Computed values

Q: What does HSE06, on r2SCAN's cells give for Cs2NaTlF6 (Fm-3m)?
A: The HSE06 bandgap pressure coefficient dE_g/dP is 58.8 meV per GPa.

Q: What does DFT-r2SCAN give for Mn2Nb Laves phase (ISPIN = 1)?
A: The formation energy per atom is 0.15 eV per atom.
In the lab, Mn2Nb (C14 Laves, MgZn2-type, P63/mmc) shows a formation enthalpy of -45.04 kJ/mol (298 K, drop isoperibolic calorimetry in Ni bath).

Q: What does r2SCAN+rVV10 give for Ba2ZnBiN (P21/m)?
A: The net spin moment is 0.00 Bohr magnetons per atom.

Q: What does DFT-r2SCAN give for CCoTh (P4_2/mmc, no. 131)?
A: The net spin moment is 0.00 Bohr magnetons per atom.